DFT results

Compound; Symmetry; Case; Theory; Remark; Result; expt.
PrNiSi; I41md; (112) surface, no spin; r2SCAN; -; surface energy 1.23 J/m²; -
rhombohedral Al1 O3 Sb1; R-3, no. 148; -; HSE06+D3; -; formation energy -2.26 eV per atom; -
trigonal N1 O2 Sc1 Zn2; P-3m1, no. 164; -; DD-RSH-CAM; -; calculated band gap by DD-RSH-CAM 2.56 eV; -
tetragonal Ac1 Ge1 In1; I4₁md, no. 109; -; r2SCAN; -; "density 7.93 g/cm³; energy above competing phases 29 meV/atom; cohesive energy 3.94 eV/atom; states at Fermi level 0.29 per eV per atom"; -
hexagonal Be1 Ca1 Si1(10-10) surface; P6₃/mmc, no. 194; -; r2SCAN; -; work function 3.51 eV; -
trigonal Ca2 H2 Te1; P-3m1, no. 164; -; the study of doping limits (r²SCAN, against HSE06's band edges); -; "p-type doping limit above the valence-band top 1.61 eV; n-type doping limit below the conduction-band bottom -0.26 eV; higher doping limit 1.61 eV"; -
cubic Be1 Ir2 Si1; Fm-3m, no. 225; -; r2SCAN; -; net magnetic moment 0.00 μB per atom; -
tetragonal Al1 Si2 Ti5 Y2; I4/mmm, no. 139; -; r2SCAN; -; formation energy -0.54 eV per atom; -
GaS with 25% GaSe, doped with 10^17.3 cm⁻³ Cd and 10^19.5 cm⁻³ Te, grown at 900 °C with anion share 0.85 and 10^0 bar of hydrogen; -; -; VASP (PBEsol with hybrid band edges); hydrogen from H2 or its compound with the anion, whichever gives it the lower chemical potential; "log10 of the holes per cm³ 10.22; log10 of the compensating charge per cm³ 17.28; supersaturation -0.208 eV"; -
tetragonal Al2 Ba1 Pt2(001) surface; I4/mmm, no. 139; -; r2SCAN; -; surface energy 0.83 J/m²; -
Si with 25% Ge, doped with 10^20.11 cm⁻³ Ga, grown at 400 °C; -; -; HSE (25% exact exchange in Si, 33% in Ge) defect energies in mass action; -; "log10 of the holes per cm³ 20.11; supersaturation 0.519 eV"; -
trigonal Ga1 S3 Sc1; P-3m1, no. 164; -; HSE06; -; calculated least direct gap 1.86 eV; -
hexagonal Ba1 Be1 Si1(10-13) surface; P6₃/mmc, no. 194; -; PBE; -; surface energy 0.69 J/m²; -
orthorhombic Al2 Pt1 Tb1(010) surface; Cmcm, no. 63; -; RPBE; -; adsorption energy of N by RPBE -1.50 eV; -
WS2 with 10% MoS2, doped with 10^20.55 cm⁻³ Nb, grown at 1100 °C with anion share 0.85 and 10^−2 bar of hydrogen, annealed at 500 °C; -; -; our DFT code (r²SCAN); "hydrogen from H2 or its compound with the anion, whichever gives it the lower chemical potential; an upper limit"; log10 of the compensating charge per cm³ 12; -
half-Heusler MgNiSb; F-43m; (111) surface, no spin; r2SCAN; -; surface energy 1.09 J/m²; -
hexagonal Cu2 Sn1(0001) surface; P6₃/mmc, no. 194; -; r²SCAN+rVV10; -; work function 4.33 eV; -
Me3SiNHMe at 240 °C; -; -; our DFT code (PBE-D3); -; "saddle energy on oxide 0.29 eV; reaction energy on oxide -0.71 eV; log10 of the selectivity for oxide 8.02"; -
rhombohedral B2 Ba1 O6 Pb1; R-3, no. 148; -; a calculation of effective masses (r²SCAN on HSE06+D3's structure, without spin-orbit coupling); -; "hole mass in the lightest direction 3.23 mₑ; hole mass in the heaviest direction 6.61 mₑ; holes' distance to the next band at their edge 0.47 eV; electrons' least distance to the next band, among the states near their edge 3.62 eV; holes' least distance to the next band, among the states near their edge 0.14 eV"; -
spinel CdAl₂S₄; -; -; r²SCAN+rVV10; -; calculated band gap 2.98 eV; CdAl2S4 (I-4): band gap 3.82 eV (single crystal, 295 K, transmittance and reflectance)
hexagonal B2 La1 Ru3; P6/mmm, no. 191; -; PBEsol; -; net magnetic moment 0.00 μB per atom; -
monoclinic Ba1 S1 Se1; Cc, no. 9; -; r²SCAN+rVV10; -; net magnetic moment 0.00 μB per atom; -
1300 °C-grown diamond (C) B-doped to 10^19 cm⁻³; -; -; VASP (PBEsol with hybrid band edges); -; "log10 of the holes per cm³ 16.64; log10 of the solubility per cm³ 18.87; supersaturation 0.0679 eV"; -
orthorhombic Na1 Si1 Y1(010) surface; Cmcm, no. 63; -; r²SCAN+rVV10; -; surface energy 0.29 J/m²; -